Simulation summary

Heusler HfCu2Al | PET-OMAD-S (machine-learned potential) (remark: without LO-TO splitting) | top optical phonon: 253 cm-1
Pd, at 4 GPa | PET-OMAD-S (machine-learned potential) | longitudinal speed of sound in a polycrystal: 4.665 km/s | transverse speed of sound in a polycrystal: 1.754 km/s | elastic Debye temperature: 244.3 K; vs measured: Pd (Fm-3m) at ambient pressure: longitudinal speed of sound = 4.68 km/s (polycrystal), transverse speed of sound = 1932 m/s (polycrystal, 293 K), Debye temperature = 274 K (bulk value)